Calculated properties

Lu-Ni-Cd compound LuNi4Cd (F-43m) by r²SCAN → E_form -0.34 eV/atom
silver platinum chloride Ag2PtCl6 (R-3) by optB86b-vdW → average volume per atom 22.5 Å^3/atom
ordered NbI1.5Br2.5 (Cm) by r2SCAN+rVV10 → mass per unit volume 5.03 g/cm^3, cohesive energy 3.39 eV/atom
Pt-Cu-Al compound PtCuAl3 (P3m1) by GGA-PBE → mass per unit volume 7.15 g/cm^3, ΔE vs. competing phases 22 meV/atom, cohesive energy 4.47 eV/atom, DOS at EF 0.20 per eV per atom
lithium rhenium oxide LiReO3 (Pnma) by r²SCAN → highest magnetic moment on any atom 0.58 μ_B, Js 0.00 T, magnitude of the spin polarisation P at the Fermi energy 0.0 %, energy change from FM to the most stable non-FM ordering -42.9 meV per magnetic atom
RbTi(CO3)2 (P-4n2) by r2SCAN+rVV10 → average volume per atom 14.4 Å^3/atom
thulium gallium oxide TmGaO3 (P63/mmc) by r²SCAN → mass per unit volume 7.96 g/cm^3, ΔE vs. competing phases 34 meV/atom
cobalt iron oxide CoFe3O6 (R3) by r2SCAN+rVV10 → calculated minimum direct band gap 1.10 eV
cadmium palladium fluoride CdPdF6 (R-3) by r²SCAN → bulk modulus 32 GPa
B1 CsI by r2SCAN+rVV10 → calculated band gap 4.44 eV; vs measured: CsI (Pm-3m): band gap 6.14 eV (at 9 K, by three-photon spectroscopy, on a single crystal)
TiP2S6 (Fdd2) by r²SCAN → magnetic moment per atom 0.00 μB/atom
RhIn6 (Pmn21) by GGA-PBEsol → E_form -0.15 eV/atom
cubic perovskite KMgH3 by r²SCAN → average volume per atom 12.7 Å^3/atom; vs measured: volume 13.04 Å³/atom (diffraction)
magnesium aluminum sulfide MgAl2S4 (Pc) by HSE → calculated minimum direct band gap 4.91 eV; vs measured: MgAl2S4 (Pnma): band gap 4.33 eV (single crystal, 13 K, optical absorption)
chromium vanadium fluoride CrVF4 (C2/m) by r²SCAN → highest magnetic moment on any atom 3.10 μ_B, Js 0.00 T, energy change from FM to the most stable non-FM ordering -3.5 meV per magnetic atom
silver iron chloride AgFeCl6 (P2/m) by r2SCAN+U → E_form -0.67 eV/atom
Sr2FeO3I (Cm) by r2SCAN+U → average volume per atom 21.3 Å^3/atom
ordered AuGa0.5Al0.5 (P21/m) by r²SCAN → E_form -0.31 eV/atom
strontium chromium oxide SrCrO3 (P4/mmm) by r²SCAN → highest magnetic moment on any atom 1.55 μ_B, Js 0.00 T, magnitude of the spin polarisation P at the Fermi energy 0.0 %, energy change from FM to the most stable non-FM ordering -82 meV per magnetic atom; vs measured: SrCrO3 (tetragonal perovskite, P4/mmm): ordered moment 0.8 μB (for Cr, minority tetragonal phase)
lanthanum osmium iodide La2OsI2 (R-3m) by GGA-PBE → average volume per atom 38.1 Å^3/atom
Ge3O3(BO3)2 (P-6m2) by GGA-PBE → E_form -1.76 eV/atom
Co2Si-type Pd2Sn, NM calculation by r²SCAN → E_form -0.53 eV/atom
manganese beryllium silicide Mn2Be3Si (P63/mmc) by r²SCAN → E_form -0.27 eV/atom
magnesium chromium ruthenium oxide Mg2CrRuO6 (R3) by r2SCAN+U → mass per unit volume 4.86 g/cm^3, ΔE vs. competing phases 18 meV/atom